r²SCAN+rVV10 gives PtSnS4 (P-3m1, No. 164) (-1% biaxial strain in the (0001) plane) an electron effective mass of 0.45 m0. DFT-PBEsol gives SrCaCu2O4 (P4/mmm) (+1% biaxial strain in the (001) plane) a volume per atom of 12 A^3/atom. MACE-MPA-0+D3(BJ) (machine-learned potential) predicts that CuSbPCl (P3m1, No. 156) has a volume per atom of 20 A^3/atom. MACE-MPA-0 (machine-learned potential) predicts that GeSiO4 (Cmmm, No. 65) (+1.5% uniaxial strain along [100]) has a volume per atom of 9 A^3/atom. DFT-r2SCAN predicts that In2MgSiO6 (I4/m, No. 87) (remark: doubtful: it includes the strain energy of another functional's geometry) has a formation enthalpy of -2.2 eV per atom. MACE-MPA-0 (machine-learned potential) gives cubic Li2S a highest zone-center phonon frequency of the computed cell of 447.1 cm^-1. DFT-PBEsol gives Mn2Ir3Ni3 (P4mm) a magnetic moment per atom of 0.8 μB per atom. DFT-PBE predicts that CuAgO2 (C2/m, No. 12) (-2% biaxial strain in the (001) plane) has a volume per atom of 13 A^3/atom. When unstrained CuAgO2 (R-3m) is measured, the volume is 12.39 Å³/atom (diffraction).